DFT (r2SCAN) run on Li6LaPd2 [P4/mmm] finished: DOS at the Fermi level = 0.40 per eV per atom
r²SCAN+rVV10 run on ZnTe [P63mc] finished: shear elastic modulus = 25.0 GPa, Young's modulus (Y) = 64.8 GPa, Poisson ratio (ν) = 0.29, density = 5.70 g/cm³, modulus of hydrostatic compression = 52.2 GPa, A^U = 0.15 [lab value: ZnTe (F-43m): shear modulus 23.5 GPa, Young's modulus 61.3 GPa (bulk sample, nanoindentation), Poisson's ratio 0.3, bulk modulus 51 GPa; ZnTe (zincblende, F-43m): density 5.7 g/cm³]
DFT (r2SCAN) run on V2WGe6 [C222] finished: log-log slope of magnetic moment versus volume = 4.34, modulus of hydrostatic compression = 149 GPa
DFT (r2SCAN) run on GeSi [Pmma] finished: calculated bandgap energy = 0.57 eV [lab value: Si0.5Ge0.5 (alloy, amorphous): optical gap 1.45 eV (film, hydrogenated a-Si,Ge:H, about 50 at.% Ge, glow discharge, Tauc plot)]
DFT (r2SCAN) run on MnPd6Cu [Fm-3m] finished: mean Bader charge on manganese atoms = 0.99 e, mean Bader charge on palladium atoms = -0.22 e, mean Bader charge on copper atoms = 0.32 e
r²SCAN+U+rVV10 run on CrCl3·6H2O [C2/c] finished: band gap pressure coefficient = 16.9 meV/GPa, calculated band-gap deformation potential dE_g/d ln V = -0.36 eV, calculated logarithmic volume derivative of the minimum direct bandgap = -0.35 eV, log-log slope of magnetic moment versus volume = 0.02, modulus of hydrostatic compression = 21.5 GPa
DFT (r2SCAN) run on IrIn3Sn [C2/m], Ir-193 Moessbauer spectrometry finished: δ(Ir) relative to metallic Ir = -0.12 mm/s
DFT (r2SCAN) run on kasolite (PbUSiO6·H2O) finished: ΔE_f = -2.35 eV/atom
DFT (r2SCAN) run on WMoRh4 [C2/m] finished: ρλ product along the least favorable axis = 12.2 ×10⁻¹⁶ Ω m²
DFT (r2SCAN) run on PdAu5Zn6 [Cmmm] finished: unscreened intraband plasma energy = 8.71 eV, lowest of the three principal unscreened plasma energies = 8.49 eV, −ε_1/ε_2 at 633 nm = 3.4, solar absorptance of an opaque sample = 18 %, visible light transmittance of a 10 nm film = 46 %, hyperbolic window width = 0.00 eV
DFT (r2SCAN) run on PdAuGa [P-62m] finished: K_0 = 148 GPa
r²SCAN+U run on K2FeAlB2P4O16(OH)2 [P1] finished: calculated min. direct gap = 3.05 eV